Simulation summary

- K2Cd7 (P-3m1): r2SCAN magnetic moment per atom 0.00 μ_B/atom
- hexagonal perovskite Ba$_{5}$Nb$_{4}$O$_{15}$: r2SCAN mean atomic volume 14.4 Å3/atom; vs expt.: volume = 14.28 Å³/atom (298 K, diffraction)
- CaZnSn (P63mc): r2SCAN mean atomic volume 23.6 Å3/atom; vs expt.: volume = 23.86 Å³/atom (diffraction)
- As1 B1 Nb2 (P6$_{3}$/mmc): PBEsol electron-phonon-coupling-weighted log-average phonon energy 28.9 meV, λ × mean-squared phonon energy 502 meV², thermodynamic critical field H$_{c}$ at 0 K 0 mT
- Ag1 O2 Sr1 (P3$_{1}$12): r2SCAN magnetic moment per atom 0.00 μ_B/atom
- As2 Cu1 Ga3 Se2 (P$\bar{4}$m2): HSE06 calculated E$_{g}$^dir 0.94 eV, crystal density 5.34 g/cm3, formation energy with respect to competing phases 10 meV per atom
- CuSe2Br (P21/c): HSE06+D3 magnetic moment per atom 0.00 μ_B/atom
- stibnite antimony trisulfide (Pnma): r2SCAN r2SCAN high-frequency relative permittivity 11.20; vs expt.: electronic permittivity = 7.2 (orthorhombic, in the basal plane)
- Os1 Pb2 Zr6 (P$\bar{6}$2m): isotropic Eliashberg theory in PBEsol isotropic Eliashberg T$_{c}$ 7.8 K
- K2 Pd3 Te4 (R$\bar{3}$m), gap: HSE06, wavelength: 589, thickness: 500: r²SCAN+rVV10 calculated Kane parameter E$_{p}$ for the transition across the lowest direct bandgap 0.00 eV
- Li1 Mg1 Pd1 Zn1 (F$\bar{4}$3m): phonons alone in r²SCAN, at 300 K r2SCAN electron mean free path at 300 K 13.9 nm
- NbSeCl3 (P2/c): HSE06 calculated energy gap 1.84 eV
- Pd1 Ra1 Tl1 (P$\bar{6}$2m): isotropic Eliashberg theory in PBEsol isotropic Eliashberg T$_{c}$ 1.2 K
- baddeleyite-type lutetium oxyfluoride: r2SCAN crystal density 8.74 g/cm3, formation energy with respect to competing phases -21 meV per atom, crystal binding energy relative to isolated atoms 6.83 eV per atom
- (NF4)(HF2) (I-4m2): rev-vdW-DF2 magnetic moment per atom 0.00 μ_B/atom
- Co1 Ge1 H1 La1 (P4/nmm): r2SCAN magnetic moment per atom 0.00 μ_B/atom